Formula, Space group, Case, experiment, Theory, Result
orthorhombic V2Nb2CN3, "Pmm2, No. 25", -, -, GGA-PBEsol, electronic density of states near the Fermi level (within about 0.2 eV) 0.493 states/eV per atom; arithmetic mean of the Voigt and Reuss shear moduli 212.8 GPa; E_Hill 524.2 GPa; Voigt-Reuss-Hill Poisson ratio ν_VRH 0.232; longitudinal wave speed c_L in a polycrystal 9.122 km s⁻¹; polycrystalline transverse sound velocity 5.391 km s⁻¹
rhombohedral PdPtH6, "R-3, No. 148", -, -, HSE06 hybrid DFT, electronic density of states near the Fermi level (within about 0.2 eV) 0.107 states/eV per atom
tetragonal TiRhAl5, "P4/mmm, No. 123", -, -, HISS, calculated E_g 0.00 eV
K3HF2, Immm, -, -, GGA-PBEsol, static relative permittivity 6.7
Nb4SnC2P, P-6m2, -, -, TM, electronic density of states near the Fermi level (within about 0.2 eV) 0.416 states/eV per atom
orthorhombic ordered Hf0.5Zr0.5O2, "Pmn21, No. 31", -, -, GGA-PBEsol, arithmetic mean of the Voigt and Reuss shear moduli 105.4 GPa; E_Hill 277.9 GPa; Voigt-Reuss-Hill Poisson ratio ν_VRH 0.318; longitudinal wave speed c_L in a polycrystal 6.481 km s⁻¹; polycrystalline transverse sound velocity 3.346 km s⁻¹
tetragonal NaLiCdSnTe4, "I-4, No. 82", -, -, SOGGA11, m_e* 0.57 mₑ
monoclinic In2C3, "C2/m, No. 12", -, -, r2SCAN meta-GGA, mean distance d_avg of the 6 nearest atoms from the In site 2.666 Å
orthorhombic BaAg2SiS4, "I222, No. 23", -, -, r2SCAN meta-GGA, directional harmonic mean hole mass ⟨1/m_h*⟩⁻¹ 0.463 mₑ
HfTiSe2Te2, Pm, +1.5% biaxial strain in the (100) plane, -, rVV10, lowest zone-center optical phonon frequency (negative if imaginary) 58.09 cm^-1
rhombohedral CaZrN2, "R-3m, No. 166", -, -, WC, mean atomic volume 13.1 Å³ per atom
hexagonal Y2In, "P63/mmc, No. 194", [1-100] axis strained uniaxially by -1.2%, -, r2SCAN meta-GGA, lowest zone-center optical phonon frequency (negative if imaginary) 67.67 cm^-1
orthorhombic YTaN2O, "Ima2, No. 46", -, "YTaN2O (alloy, Pnma): band gap = 2.1 eV (diffuse reflectance)", SG4, calculated minimum vertical band gap 1.269 eV
orthorhombic Li2SnO3 (lithium stannate), "Cmmm, No. 65", -, -, r2SCAN+D3(BJ)-ATM, mean atomic volume 10.2 Å³ per atom
tetragonal Rb2AuH5, "I4mm, No. 107", +1.2% (001) biaxial strain, -, GW (G₀W₀@r2SCAN), calculated minimum vertical band gap 3.778 eV
tetragonal CaRh2Ge2, "I4/mmm, No. 139", -, -, MACE-MPA-0 (machine-learned potential), formation energy from the elements -0.82 eV/atom
monoclinic MgMn3OTe3, "C2, No. 5", -, -, GGA-PBEsol, ρ_calc 5.372 g/cc; mean NN distance 2.327 Å; cell parameter a 8.044 Å; b 11.71 Å; c-axis lattice parameter 3.871 Å; lattice parameter β (conventional cell) 94.32 deg
B3 aluminium phosphide, -, [111] axis strained uniaxially by +2.4%, -, r2SCAN meta-GGA, strain energy E_s 5.857 meV atom⁻¹; uniaxial normal stress (compression negative) 3.809 GPa
anticotunnite lithia, -, -, -, GGA-PBEsol, lowest zone-center optical phonon frequency (negative if imaginary) 161.2 cm^-1
monoclinic Cu2ZnSnSe3Te, "Cm, No. 8", -2.4% (001) biaxial strain, -, r2SCAN meta-GGA, lowest zone-center optical phonon frequency (negative if imaginary) 55.38 cm^-1
monoclinic Sn2PtWS3Se5, "Pm, No. 6", -, -, rVV10, mean atomic volume 24.1 Å³ per atom
cubic Ba2ZnPb, "Fm-3m, No. 225", -, -, GGA-PBEsol, calculated E_g 0.00 eV
wolframite-type gallium tantalate, -, +2.4% (001) biaxial strain, -, r2SCAN meta-GGA, lowest zone-center optical phonon frequency (negative if imaginary) 108.5 cm^-1
PSI, C2/m, -, -, r2SCAN+D3(BJ), formation energy from the elements -0.20 eV/atom